Calculated properties

* TiTaW2 (P4mm): PET-OMat-S (machine-learned potential) mean atomic volume 16.7 A^3/atom
* zinc telluride (ZnTe), -1.5% biaxial strain in (110), no Poisson relaxation: RPBE electron effective mass m* 0.11 m₀ [lab value: unstrained ZnTe (cubic, F-43m): electron mass = 0.122 m_e]
* trigonal SnSi₇ (tin silicide) (P3m1, no. 156): DFT-LDA calculated energy gap 0.00 eV
* half-Heusler NiSbY, +3% strain along the [001] axis, no transverse cell relaxation: WC calculated direct gap E_g,dir 1.153 eV
* cubic MgCu₂Ge (magnesium copper germanide) (Fm3̄m, no. 225): DFT (r2SCAN) calculated energy gap 0.00 eV
* C54 titanium disilicide (Fddd, no. 70), ε_[010] = +1.5%, uniaxial: DFT-LDA density of states N(E) averaged over approximately E_F ± 0.2 eV 0.357 states/eV per atom, strain-induced change in total energy 2.994 meV atom⁻¹, uniaxial stress σ (positive in tension) 4.708 GPa
* cubic Li-Mg-Ag-Sn compound LiMgAgSn (F4̄3m, no. 216): DFT (PBEsol) mass per unit volume 5.842 g/cm³, average nearest-neighbor distance 2.876 Å, a 6.643 Å, average distance from the Ag site to its 8 nearest neighbors 2.876 Å
* cubic Li-Rh-Al compound Li₂RhAl (F4̄3m, no. 216), with the lattice vectors of Li₂AgAl: DFT-LDA density of states N(E) averaged over approximately E_F ± 0.2 eV 0.360 states/eV per atom, average electron speed at the Fermi level 7.267 10⁵ m/s
* zinc-blende CdS (F-43m), -1% biaxial strain in the (111) plane: revPBE+D3(BJ) strain-induced change in total energy 1.517 meV atom⁻¹, direction-averaged in-plane stress σ_ip (positive for tension) -0.897 GPa
* AlBNP (P3m1), +2.4% biaxial strain in the (0001) plane: GW (G₀W₀@PBE) calculated energy gap 2.26 eV
* WC-type zirconium monotelluride: DFT (PBE) (remark: doubtful) density of states N(E) averaged over approximately E_F ± 0.2 eV 0.165 states/eV per atom
* tetragonal Cd₂ZnTe₃ (cadmium zinc telluride) (I4̄m2, no. 119): DFT (PBEsol) minimum optical phonon frequency ω_min at the Γ point (imaginary modes negative) 37.27 cm^-1, average lattice thermal conductivity at 300 K 4.856 W/(m·K), κ_L perpendicular to c at 300 K 5.321 W/(m·K), lattice thermal conductivity (κ_xx + κ_yy + κ_zz)/3 at 300 K with one isotope per element 4.953 W/(m·K)
* Zr3MoN4 (P-6m2): SevenNet-0 (machine-learned potential) VRH shear modulus G 78.59 GPa, modulus of elasticity (Hill average) 212.6 GPa, elastic modulus C11 321.2 GPa, elastic modulus C12 179.8 GPa, elastic modulus C13 188.1 GPa, elastic modulus C33 432.7 GPa
* half-Heusler yttrium platinum antimonide, 1.5 GPa: HSE06@PBE calculated direct gap E_g,dir 1.057 eV [lab value: YPtSb (F-43m) at ambient pressure: band gap = 0.16 eV (high-temperature resistivity)]
* tetragonal AsB₂N (P4̄m2, no. 115), ε_[110] = +1.5%, uniaxial: GFN1-xTB (tight binding) mean atomic volume 9.6 A^3/atom
* tetragonal W-Ta-Pt compound WTa₂Pt (P4/mmm, no. 123): DFT (r2SCAN) mean atomic volume 16.7 A^3/atom
* tetragonal AsPY₂ (P4/mmm, no. 123): DFT (PBEsol) VRH shear modulus G 58.62 GPa, modulus of elasticity (Hill average) 143.6 GPa, ω_max(Γ) of the simulation cell 255.1 cm^-1, E_mix (ref. YAs and YP, both Fm3̄m) 9.637 meV atom⁻¹, isotropic Poisson ratio (VRH) 0.225, longitudinal sound velocity v_l (polycrystalline) 5.661 km/s
* tetragonal BaO2 (I4/mmm), at 5 GPa: DFT (PBEsol) electron effective mass m* 0.55 m₀
* cubic Zr-V compound Zr₃V (Fm3̄m, no. 225): DFT (PBEsol) magnetization M 0.46 Bohr magnetons per atom
* ScC2 (P6/mmm), on the lattice of ScB2: DFT (r2SCAN) density of states N(E) averaged over approximately E_F ± 0.2 eV 0.464 states/eV per atom, average electron speed at the Fermi level 6.295 10⁵ m/s, intraband plasma frequency ω_p (isotropic average) 7.685 eV, in-plane Drude plasma frequency 8.507 eV, intraband plasma frequency ω_p (E ∥ c) 5.697 eV, directionally averaged resistivity–mean free path product 6.083 10⁻¹⁶ Ω m²
* trigonal CHfN₂Ti₂ (P3m1, no. 156): PET-MAD-S 1.6 (machine-learned potential) elastic modulus C44 190.9 GPa, isotropic Poisson ratio (VRH) 0.222, longitudinal sound velocity v_l (polycrystalline) 7.530 km/s, speed of sound (shear waves, polycrystal) 4.502 km/s, Debye characteristic temperature from elastic data 677.0 K
* CsO3Cl (R3m): GW (G₀W₀@PBE) (remark: doubtful: the step to a band edge, which was taken from another method's bands, may not hold here) calculated energy gap 8.75 eV
* spinel magnesium gallate: GLLB-SC (remark: doubtful) hole effective mass m_h* harmonically averaged over directions 1.623 m₀
* gamma-TiAl (P4/mmm): DFT (r2SCAN) ab-plane electron-phonon resistivity at 300 K 14.50 micro-ohm cm, ρ_ph(300 K) along c 26.32 micro-ohm cm, electron-phonon interaction constant lambda 0.382, electron mean free path at 300 K 6.128 nm [lab value: TiAl (phase not stated): resistivity = 48.5 μΩ cm (fused sample)]
* B2 LaMg: DFT (PBEsol) mean atomic volume 29.9 A^3/atom [lab value: volume = 31.05 Å³/atom (diffraction)]
* AlB2-type TiB2 (P6/mmm), at 2.5 GPa: DFT (PBEsol) a 3.011 Å, lattice constant c 3.174 Å, mass per unit volume 4.632 g/cm³, average nearest-neighbor distance 1.943 Å, d_min(Ti–first shell) 2.354 Å, maximum first-shell bond length around titanium 2.354 Å [lab value: TiB2 (hexagonal, P6/mmm) at ambient pressure: a = 3.03, c = 3.229 Å; TiB2 (hexagonal, hP3, P6/mmm) at ambient pressure: density = 4.5 g/cm³]
* D022 Ni₃Ta (I4/mmm, no. 139): DFT (r2SCAN) Debye characteristic temperature from elastic data 420.2 K
* half-Heusler GeHfPt: hybrid DFT (HSE06) calculated energy gap 1.66 eV
* L12 Pd₃Pt: PET-OMAD-S (machine-learned potential) bulk modulus B_0 220 GPa
* LaAl6 (Pm-3m): DFT-LDA density of states N(E) averaged over approximately E_F ± 0.2 eV 0.465 states/eV per atom
* cadmium telluride (CdTe): mBJ electron effective mass m* 0.14 m₀ [lab value: electron mass = 0.1 m_e (298 K)]
* tetragonal Ti-Ag-Al compound TiAgAl₂ (I4̄m2, no. 119): DFT (PBEsol) bulk modulus B_0 114 GPa